DFT results

formula & symmetry & system & method & remark & electron affinity (EA) [eV] & expt. \\
\hline
(11$\bar{2}$0)-oriented Pb$_5$S$_2$Se$_2$Te surface & R$\bar{3}$m & 8.6-Å-thick slab & PBEsol & - & 3.64 & - \\
(001)-oriented rutile-type zirconium dioxide surface & - & 6.5-Å-thick slab & HSE06@PBE & - & 1.77 & ZrO2 (phase not stated): electron affinity = 2.5 eV \\
CaPbTe$_2$ & - & (11$\bar{2}$0) surface slab, t$_{film}$ ≈ 9 Å, surface ∥ parent {110}_cubic, outermost Te → S & HSE06@PBE & - & 2.81 & - \\
CdZnSSe & R3m & (11-20) surface, 10.0 Å film & r2SCAN & - & 4.01 & - \\
Bi$_4$Se$_5$Te & C2/m & 2D sheet, 2 monolayers & LDA & - & 5.34 & - \\
Ga3P2As & P3m1 & (11-20) surface, 3.9 Å film & PBE & - & 3.65 & - \\
CdI2-type platinum dioxide & - & 2D sheet, 4 monolayers & PBE+D3(BJ) & - & 5.50 & - \\
(11$\bar{2}$0)-oriented CaAl$_2$Si$_2$ surface & P$\bar{3}$m1 & 4.1-Å-thick slab & PBEsol & - & 3.71 & - \\
(110)-oriented chalcopyrite magnesium silicon phosphide surface & - & 12.2-Å-thick slab & PBE & - & 4.27 & - \\
(11$\bar{2}$0)-oriented HgZnTe$_2$ surface & R3m & 6.7-Å-thick slab & PBE+D3(BJ) & - & 3.87 & - \\
(10$\bar{1}$0)-oriented 2H-indium arsenide surface & - & 3.7-Å-thick slab & PBEsol & - & 3.70 & InAs (F-43m): electron affinity = 4.9 eV (300 K) \\
ZnSe (zinc selenide) & - & (110) surface, 16.2-Å-thick slab & HSE06 & - & 3.72 & electron affinity = 4.12 eV ((110) face, photoemission ionisation energy minus band gap) \\
r-BN & R3m & sheet, 1 layer & rev-vdW-DF2 & - & 1.60 & BN (cubic, F-43m): electron affinity = -0.3 eV \\
Hf3Se5S & - & sheet & HSE06 & - & 4.79 & - \\
(001)-oriented Al$_4$GeO$_8$ surface & C2/m & 22.7-Å-thick slab & PBE & - & 4.52 & - \\
HfPtS$_4$ & - & 2D sheet & PW91 & - & 4.88 & - \\
Mo$_2$S$_3$Se & - & 2D sheet & WC & doubtful & 4.19 & - \\
LiCl & - & (110) film, about 7 Å thick & PBE & - & 1.67 & - \\
(100)-oriented Cd$_2$ZnS$_2$Se surface & Imm2 & 8.1-Å-thick slab & PBE+D3(BJ) & - & 4.09 & - \\
(010)-oriented Pb$_3$Se$_2$Te surface & C2/m & 13.4-Å-thick slab & r2SCAN & - & 3.93 & - \\
Hf$_2$Zr$_2$P$_4$ICl$_3$ & - & 2D sheet & WC & doubtful & 4.48 & - \\
Cd2SeTe & P3m1 & (11-20) surface, 8.9 Å film & PBE0@PBE & - & 3.57 & - \\
(11$\bar{2}$0)-oriented CdZnTe$_2$ surface & P3m1 & 6.6-Å-thick slab & HSE06@PBE & - & 3.27 & - \\
Ga$_3$Te$_2$Se & - & 2D sheet & PBEsol & - & 3.59 & - \\
(010)-oriented Ba$_2$LaTaO$_6$ surface & C2/m & 9.1-Å-thick slab & r2SCAN & - & 2.64 & - \\
(11$\bar{2}$0)-oriented Ge$_3$Si surface & R3m & H-terminated 9.9 Å slab & PBEsol & - & 3.52 & - \\
(11$\bar{2}$0)-oriented MgBe$_2$As$_2$ surface & P$\bar{3}$m1 & 15.1-Å-thick slab & r2SCAN & - & 3.56 & - \\
GeBiSbTe₄ & R3m & 2D sheet, 1 layer & LDA & doubtful & 4.48 & - \\
(10$\bar{1}$0)-oriented wurtzite magnesium telluride surface & - & 8.0-Å-thick slab & PBE+D3(BJ) & - & 3.34 & - \\
ZrTiO$_4$ (zirconium titanate) & Pmn2$_1$ & (100) surface, 5.8-Å-thick slab & PBEsol & - & 3.43 & - \\
TiSi3C4 & P3m1 & (11-20) surface, 4.7 Å film & HSE06 & - & 4.48 & - \\
CuSbS2 & Pnma & (100) surface, 12.0 Å film & PBE+D3(BJ) & - & 4.74 & CuSbS2 (Pnma): electron affinity = 3.43 eV (XPS) \\